DFT results

Compound	Symmetry	System	Theory	Remark	Result	measured
ordered Ge₀.₅Si₀.₅O₂	Cmmm	(001) plane strained biaxially by +1.5%	PET-OMat-S (machine-learned potential)	-	lowest optical phonon at the zone centre (negative if imaginary) 179.8 cm⁻¹	-
Hf2CoNi3Si4	C222	+1.5% biaxial strain in the (001) plane	RPBE	-	density of states within about 0.2 eV of the Fermi level 0.559 states/eV per atom; spin polarisation near the Fermi level 5.39 %; largest spin moment on one atom 0.594 μB	-
ordered Ge₀.₁₂₅Si₀.₈₇₅C	R3m	(0001) plane strained biaxially by -0.8%	r2SCAN	-	strain normal to the (0001) plane 0.149 %	-
GeSb₂Te₄	R3̄m	(0001) plane strained biaxially by -2.4%	PET-OMat-S (machine-learned potential)	-	volume 30 Å³/atom	-
α-GaPO₄	P3₁21	(0001) plane strained biaxially by +2.4%	PET-OMat-S+D3(BJ) (machine-learned potential)	-	energy relative to the unstrained cell 3.183 meV/atom; mean in-plane stress, positive in tension 1.582 GPa	-
CoPdSi₂	Pmm2	at the lattice parameters of CoNiSi₂	PBE	-	density of states within about 0.2 eV of the Fermi level 0.351 states/eV per atom; mean Fermi velocity 4.191 10⁵ m/s; spin polarisation near the Fermi level -29.60 %; largest spin moment on one atom 0.307 μB	-
MgFe3Ge2O8	C2/m	-	PBE+U	-	energy of formation -2.0 eV/atom	-
Ni₂AsBr	P6̄m2	-	PBEsol	-	volume 16 Å³/atom	-
YNbO4	I-4m2	+2% uniaxial strain along [110]	HSE06@PBE	-	calculated smallest direct gap 4.214 eV	unstrained YNbO4 (monoclinic fergusonite, C2/c): band gap 4.56 eV (powder, 300 K, diffuse reflectance)
Pd6GeSi2	P-6	-1.5% biaxial strain in the (0001) plane	PBE+D2	doubtful: the k-mesh, or the interpolation on it, may be too coarse	density of states within about 0.2 eV of the Fermi level 0.226 states/eV per atom	-
InScSe₃	R3̄c	-	PBE	-	energy of formation -1.0 eV/atom	-
ordered Ge₀.₂₅Si₀.₇₅O₂	Cmmm	+1.6% biaxial strain parallel to (001), zero out-of-plane strain	rigid-ion Morse (force field)	-	energy relative to the unstrained cell 7.685 meV/atom; mean in-plane stress, positive in tension 8.420 GPa	-